Fe3Pd4Ni (space group I4/mmm) by DFT-PBEsol → volume per atom 13.1 Å³/atom
CoPd2 (space group I4/mmm) by MACE-MPA-0 (machine-learned potential) → volume per atom 14.1 Å³/atom
Co6Ga4Sn3Ge (space group C2) by DFT-PBEsol (remark: doubtful: it relaxed to a cell whose proportions differ from the given one's by over 8%) → volume per atom 14.2 Å³/atom
FeCo2Ni2 (space group R-3m) by SevenNet-l3i5 (machine-learned potential) → volume per atom 11.0 Å³/atom
C (space group Fd-3m) by DFT-r2SCAN → volume per atom 5.7 Å³/atom [observed: volume 5.67 Å³/atom (323 K, diffraction)]
B2 YZn by DFT-r2SCAN → volume per atom 22.6 Å³/atom [observed: volume 22.56 Å³/atom (diffraction)]
Ga3AlBAs5 (space group Imm2) by r²SCAN+D3(BJ) → volume per atom 20.6 Å³/atom
Sc2Fe4SiGeC2 (space group Amm2) by SevenNet-l3i5 (machine-learned potential) → volume per atom 12.6 Å³/atom
Y3GeC (space group Pm-3m) by PET-MAD-S 1.6 (machine-learned potential) → volume per atom 22.2 Å³/atom
RaAgPoF (space group P4/nmm) by DFT-HSE06 → volume per atom 27.9 Å³/atom
Hf2Ni2BiSb (space group C2/m) by r²SCAN+D3(BJ) → volume per atom 21.1 Å³/atom
MnPdP (space group P4/nmm) by DFT-PBEsol → volume per atom 12.8 Å³/atom
ordered TiIn0.5Ga0.5 (space group P4/mmm) by DFT-PBEsol → volume per atom 16.8 Å³/atom
ordered Hf0.75Zr0.25S2 (space group Cm) by r²SCAN+D3(BJ) → volume per atom 22.6 Å³/atom
Cd3Zn2SeTe4 (space group Imm2) by MACE-MPA-0 (machine-learned potential) → volume per atom 32.5 Å³/atom
VWB4 (space group Pmmm) by DFT-r2SCAN → volume per atom 8.3 Å³/atom
ordered Mg0.5Zn0.5Te (space group Pna21) by DFT-PBEsol → volume per atom 30.6 Å³/atom
Nb4W2Si3Ge (space group Amm2) by vdW-DF3-opt1 → volume per atom 15.4 Å³/atom
TaV2W3 (space group P4/mmm) by DFT-r2SCAN → volume per atom 15.2 Å³/atom
YRhZn2Cd2 (space group Imm2) by CAM-B3LYP → volume per atom 17.9 Å³/atom
Cs2UBr6 (space group Fm-3m) by DFT-PBEsol → volume per atom 37.0 Å³/atom
Rh (space group R-3m) by DFT-PBEsol → volume per atom 13.5 Å³/atom [observed: Rh (Fm-3m): volume 13.75 Å³/atom (diffraction)]
ordered In0.5Ga0.5O (space group R-3m) by DFT-r2SCAN → volume per atom 12.6 Å³/atom
V4PdAu3Ni16 (space group P-43m) by PET-OMat-S (machine-learned potential) → volume per atom 12.2 Å³/atom